Compound & Space group & Case & Method & Remark & Result & measured \\
\hline
tetragonal CaO$_{6}$Sn$_{2}$Sr & P4/mmm & - & DFT (LDA) & - & G$_{Hill}$ 93.26 GPa; VRH-averaged elastic modulus E 237.5 GPa; c$_{11}$ 343.6 GPa; c$_{12}$ 91.83 GPa; c$_{13}$ 88.97 GPa & - \\
tetragonal CoFe$_{2}$Ni & P4/mmm & - & EAM (force field) & - & G$_{Hill}$ 54.23 GPa; VRH-averaged elastic modulus E 145.9 GPa; c$_{11}$ 177.3 GPa; c$_{12}$ 145.8 GPa; c$_{13}$ 146.5 GPa; c$_{33}$ 177.9 GPa & - \\
GeSi2 & P-3m1 & - & GFN1-xTB (tight binding) & - & G$_{Hill}$ 41.36 GPa; VRH-averaged elastic modulus E 105.7 GPa; c$_{11}$ 141.2 GPa; c$_{12}$ 52.19 GPa; c$_{13}$ 44.38 GPa; c$_{33}$ 147.0 GPa & - \\
SnGe2SiO8 & P2 & - & DFT-PBE & - & G$_{Hill}$ 111.3 GPa; VRH-averaged elastic modulus E 284.8 GPa; ν$_{VRH}$ 0.279; polycrystalline longitudinal elastic wave velocity v$_{l}$ 7.820 km/s; S-wave velocity of the polycrystalline material 4.331 km/s & - \\
beta-Mg$_{2}$Si & - & - & DFT (LDA) & - & G$_{Hill}$ 49.00 GPa; VRH-averaged elastic modulus E 115.2 GPa; c$_{11}$ 124.3 GPa; c$_{12}$ 26.66 GPa; c$_{44}$ 49.13 GPa; ν$_{VRH}$ 0.176 & shear modulus = 47.6 GPa (single crystal, isotropic average of measured single-crystal elastic constants), Young's modulus = 120 GPa (antifluorite), C11 = 121 GPa, C12 = 22 GPa (300 K), C44 = 46.4 GPa (single crystal, 298 K, adiabatic), Poisson's ratio = 0.18 \\
Cd3ZnN & Pm-3m & - & PET-OMat-S (machine-learned potential) & - & G$_{Hill}$ 10.10 GPa; VRH-averaged elastic modulus E 28.59 GPa; c$_{11}$ 72.04 GPa; c$_{12}$ 47.98 GPa; c$_{44}$ 8.99 GPa & - \\
monoclinic CaCdI$_{4}$ & C2/m & - & PBE+D3(BJ) & - & G$_{Hill}$ 7.98 GPa; VRH-averaged elastic modulus E 20.44 GPa & - \\
trigonal CoRu$_{4}$ & P-3m1 & - & PET-OMat-S (machine-learned potential) & - & G$_{Hill}$ 156.0 GPa; VRH-averaged elastic modulus E 391.4 GPa; c$_{11}$ 492.3 GPa; c$_{12}$ 159.2 GPa; c$_{13}$ 143.2 GPa; c$_{33}$ 516.0 GPa & - \\
cubic MgTe & F-43m & - & r2SCAN+D4 & - & G$_{Hill}$ 13.55 GPa; VRH-averaged elastic modulus E 36.42 GPa; c$_{11}$ 49.46 GPa; c$_{12}$ 33.48 GPa; c$_{44}$ 19.30 GPa & - \\
tetragonal Al$_{2}$HfO$_{6}$Sr & P4/mmm & - & MACE-MPA-0 (machine-learned potential) & - & G$_{Hill}$ 107.4 GPa; VRH-averaged elastic modulus E 269.6 GPa; c$_{11}$ 298.9 GPa; c$_{12}$ 146.0 GPa; c$_{13}$ 104.0 GPa; c$_{33}$ 349.9 GPa & - \\
wurtzite CdS & P63mc & - & PBE+rVV10L & - & G$_{Hill}$ 16.04 GPa; VRH-averaged elastic modulus E 44.00 GPa; c$_{11}$ 79.88 GPa; c$_{12}$ 49.21 GPa; c$_{13}$ 41.84 GPa & shear modulus = 15 GPa, Young's modulus = 42 GPa (hexagonal, polycrystal, 293 K), C11 = 90.7 GPa, C12 = 53.3 GPa (wurtzite), C13 = 46.15 GPa (wurtzite) \\
monoclinic S$_{4}$Sn$_{3}$Te$_{4}$Ti & C2/m & - & MACE-MPA-0 (machine-learned potential) & - & G$_{Hill}$ 11.82 GPa; VRH-averaged elastic modulus E 30.85 GPa; ν$_{VRH}$ 0.305; polycrystalline longitudinal elastic wave velocity v$_{l}$ 2.884 km/s; S-wave velocity of the polycrystalline material 1.527 km/s; Debye temperature (elastic) 166.4 K & - \\
tetragonal Bi$_{4}$CdInSr$_{2}$ & I-4m2 & - & PET-OMAD-S (machine-learned potential) & - & G$_{Hill}$ 14.26 GPa; VRH-averaged elastic modulus E 37.72 GPa; c$_{11}$ 56.50 GPa; c$_{12}$ 36.92 GPa; c$_{13}$ 28.97 GPa; c$_{33}$ 34.59 GPa & - \\
MnSnBi & Fmmm & - & MACE-MPA-0 (machine-learned potential) & - & G$_{Hill}$ 32.10 GPa; VRH-averaged elastic modulus E 79.97 GPa; ν$_{VRH}$ 0.246; polycrystalline longitudinal elastic wave velocity v$_{l}$ 3.169 km/s; S-wave velocity of the polycrystalline material 1.840 km/s; Debye temperature (elastic) 215.8 K & - \\
β-Br$_{2}$Sr & - & - & DFT-PBE & - & G$_{Hill}$ 9.87 GPa; VRH-averaged elastic modulus E 26.49 GPa; c$_{11}$ 57.25 GPa; c$_{12}$ 13.10 GPa; c$_{44}$ 5.37 GPa & - \\
Li2TaAsO6 & R3 & - & MACE-MPA-0 (machine-learned potential) & - & G$_{Hill}$ 110.0 GPa; VRH-averaged elastic modulus E 264.2 GPa; c$_{11}$ 275.1 GPa; c$_{12}$ 50.87 GPa; c$_{13}$ 96.29 GPa; c$_{33}$ 294.0 GPa & - \\
rhombohedral AlIn$_{2}$O$_{6}$Sc & R3 & - & MACE-MPA-0+D3(BJ) (machine-learned potential) & - & G$_{Hill}$ 81.11 GPa; VRH-averaged elastic modulus E 211.0 GPa; c$_{11}$ 313.7 GPa; c$_{12}$ 144.8 GPa; c$_{13}$ 109.1 GPa; c$_{33}$ 250.9 GPa & - \\
monoclinic NiPdPt$_{2}$Si$_{4}$ & Pm & - & MACE-MPA-0 (machine-learned potential) & - & G$_{Hill}$ 70.97 GPa; VRH-averaged elastic modulus E 187.1 GPa; ν$_{VRH}$ 0.318; polycrystalline longitudinal elastic wave velocity v$_{l}$ 5.249 km/s; S-wave velocity of the polycrystalline material 2.712 km/s; Debye temperature (elastic) 371.9 K & - \\
L12 Cu$_{3}$Pt & - & - & PET-OMat-S (machine-learned potential) & - & G$_{Hill}$ 62.56 GPa; VRH-averaged elastic modulus E 167.6 GPa; c$_{11}$ 220.2 GPa; c$_{12}$ 151.0 GPa; c$_{44}$ 92.94 GPa; ν$_{VRH}$ 0.340 & - \\
GeSSe & P3m1 & - & DFT (LDA) & - & G$_{Hill}$ 21.89 GPa; VRH-averaged elastic modulus E 56.88 GPa; c$_{11}$ 131.6 GPa; c$_{12}$ 46.31 GPa; c$_{13}$ 33.22 GPa; c$_{33}$ 36.14 GPa & - \\
CoNiCu & Cm & - & EAM (force field) & - & G$_{Hill}$ 66.29 GPa; VRH-averaged elastic modulus E 172.8 GPa; ν$_{VRH}$ 0.303; polycrystalline longitudinal elastic wave velocity v$_{l}$ 5.153 km/s; S-wave velocity of the polycrystalline material 2.737 km/s; Debye temperature (elastic) 405.4 K & - \\
trigonal Ge$_{2}$PbSn & P3m1 & - & PET-OMat-S (machine-learned potential) & - & G$_{Hill}$ 22.62 GPa; VRH-averaged elastic modulus E 57.22 GPa; c$_{11}$ 74.99 GPa; c$_{12}$ 24.23 GPa; c$_{13}$ 21.83 GPa; c$_{33}$ 78.81 GPa & - \\
NiTi austenite & - & - & PET-OMat-S (machine-learned potential) & - & G$_{Hill}$ 32.61 GPa; VRH-averaged elastic modulus E 91.39 GPa; c$_{11}$ 179.0 GPa; c$_{12}$ 141.8 GPa; c$_{44}$ 47.54 GPa; ν$_{VRH}$ 0.401 & Young's modulus = 83 GPa (austenite, approximate), C11 = 180 GPa (B2), C12 = 150 GPa (B2), C44 = 40 GPa (B2), Poisson's ratio = 0.33 (austenite); NiTi (phase not stated): shear modulus = 27 GPa (parent (austenite) phase) \\
GaAlBi2 & P-4m2 & on the lattice of GaAlSb2 & DFT-PBE & doubtful & G$_{Hill}$ 17.65 GPa; VRH-averaged elastic modulus E 48.14 GPa; c$_{11}$ 84.17 GPa; c$_{12}$ 42.33 GPa; c$_{13}$ 49.77 GPa; c$_{33}$ 76.97 GPa & - \\